Calculated properties

La2NiZnO6 in R-3 (+3% uniaxial strain along [0001]) was studied in LDA, where its atomic volume equals 11.2 Å3/atom.

Within LDA, Nb2O5 in Pmmn is found to have a lattice constant c of 3.896 Å and a volumetric mass density of 4.646 g cm⁻³. Experimentally, Nb2O5 (phase not stated) has a density of 4.47 g/cm³ (given as specific gravity).

Within r2SCAN+SOC, ReMoS$_6$ in P4/m (P = 8 GPa) is found to have a density of states within about 0.2 eV of the Fermi energy of 0.316 states/eV per atom.

Within MACE-MPA-0 (machine-learned potential), NbTa$_2$HfO$_8$ in Imm2 is found to have an atomic volume of 12.3 Å3/atom.

PtPdP in P-62m was studied in PBEsol, where its formation energy equals -0.40 eV/atom.

Within PBEsol, a 2D sheet of Sb$_2$Se$_2$Te is found to have a calculated minimum vertical band gap of 0.934 eV.

Ba2GaSbO6 in P4/mmm (on the lattice of Ba2InSbO6) was studied in PBE (remark: doubtful), where its density of states within about 0.2 eV of the Fermi energy equals 0.035 states/eV per atom.

Within r2SCAN, SnO2 in P3221 (remark: doubtful: it includes the strain energy of another functional's geometry) is found to have a relative energy vs. the Fd-3m polymorph of -122.0 meV/atom.

Within MACE-MPA-0 (machine-learned potential), TaSi$_2$C$_3$ in P3m1 is found to have an atomic volume of 11.8 Å3/atom.

Within SCAN, SnGeO4 in P2/c (+2% biaxial strain in the (001) plane, other dimensions held) is found to have a m$_e$* of 0.17 mₑ.

Within SevenNet-l3i5 (machine-learned potential), SnGaFe$_6$ in P-6m2 is found to have a bulk modulus of 130 GPa.

Within PBE+U, NiCoMg$_8$O$_{10}$ in P1 is found to have a formation energy of -2.63 eV/atom.

Within PBE+U, VKRbF$_6$ in P2$_1$ is found to have an atomic volume of 17.1 Å3/atom.

PdPtSi$_2$ in P2$_1$/m was studied in PET-OMat-S (machine-learned potential), where its formation energy equals -0.61 eV/atom.

rock-salt InAs (uniaxial [110] strain of -1.6%) was studied in PET-MAD-S 1.6 (machine-learned potential), where its strain energy E$_s$ equals 1.148 meV/atom and its tension-positive uniaxial stress equals -1.054 GPa.

Sn$_2$Ni$_3$Sb$_2$ in Cm (-2.4% (001) biaxial strain) was studied in PET-OMat-S (machine-learned potential), where its atomic volume equals 18.0 Å3/atom.

Within PBEsol, a 2D sheet of ordered In$_{0.5}$Ga$_{0.5}$Se (strained +1.2% along both in-plane axes) (remark: without LO-TO splitting) is found to have a highest-frequency Γ mode without LO–TO splitting of 262 cm⁻¹.

Within PBEsol, TaVO5 in Pm (at 6 GPa) is found to have a calculated E$_{gap}$ of 0.91 eV.

Within PBEsol, AlGaInP$_3$ in P3m1 (lattice parameters set to InGaAlAs$_3$ values) is found to have a m$_e$* of 0.07 mₑ.

Within WC, cubic Ag2O in Pn-3m is found to have an atomic volume of 17.4 Å3/atom. Experiment gives Ag2O (Pn-3m) a volume of 17.50 Å³/atom (diffraction).

Within r2SCAN+D4, Ag$_3$KSe$_2$ in C2/m (+3% (010) biaxial strain) is found to have a calculated E$_{gap}$ of 0.21 eV. Experiment gives unstrained Ag3KSe2 (C2/m) an optical gap of 1.0 eV (roughly, an indirect gap, at an unstated temperature, by UV–vis spectroscopy).

ordered Zr$_{0.5}$Ti$_{1.5}$VN$_3$ in Pmm2 was studied in LDA, where its density of states within about 0.4 eV of the Fermi energy equals 0.560 states/eV per atom.

HfGe$_2$SiO$_8$ in Pm (+0.8% (001) biaxial strain) was studied in r2SCANh (remark: doubtful: it includes the strain energy of another functional's geometry), where its strain energy E$_s$ equals 3.584 meV/atom.

Within PBE+D3(BJ), HfSiO$_4$ in F-43m (uniaxial [111] strain of -3.6%) is found to have a lowest zone-centre optic mode frequency (negative when imaginary) of -65.37 cm⁻¹ and an average high-frequency dielectric constant of 2.249. In experiments on unstrained HfSiO4 (phase not stated), the electronic permittivity is 3.8.

BiSbSe$_4$ in Cmmm was studied in PBEsol, where its atomic volume equals 29.8 Å3/atom.

ordered Ba$_{0.5}$Sr$_{0.5}$ZrO$_3$ in Amm2 was studied in PBEsol (remark: doubtful), where its hole eff. mass (directional harmonic avg.) equals 1.250 mₑ.

Hf$_3$Sc$_2$C$_4$P in R3m was studied in MACE-MPA-0 (machine-learned potential), where its atomic volume equals 13.7 Å3/atom.

Within LDA, ZrZnI$_6$ in R3 (under +3% shear between [11-20] and [1-100]) is found to have a hole eff. mass (directional harmonic avg.) of 0.544 mₑ, a strain energy E$_s$ of 1.129 meV/atom and a shear stress component of 0.355 GPa.

WCdMg$_2$O$_6$ in Imm2 was studied in LAK, where its m$_e$* equals 0.51 mₑ.

Within PET-MAD-S 1.6 (machine-learned potential), TiSiC2 in P63mc (+3% biaxial strain in the (0001) plane) is found to have a lowest zone-centre optic mode frequency (negative when imaginary) of 129.4 cm⁻¹.

ordered PbS$_{0.5}$Se$_{0.5}$ in P4/mmm (P = 1 GPa) was studied in LDA, where its atomic volume equals 25.4 Å3/atom.

Within MEAM (force field), Co$_3$Fe in Cmmm (-2.4% (001) biaxial strain) is found to have a strain energy E$_s$ of 16.31 meV/atom and an average in-plane normal stress (+ tensile, − compressive) of -9.795 GPa.